Computed values

r²SCAN predicts that Fe₃Sn₂ (R3̄m, #166) (at 4.5 GPa) has a magnetic moment of 1.35 μ_B/atom. When Fe3Sn2 (R-3m) at ambient pressure is measured, the net moment is 1.18 μB/atom (roughly, at 5 K).
MS-B86bl gives Hf₂NbSb (P4/mmm, #123) a formation energy per atom of -0.38 eV atom⁻¹.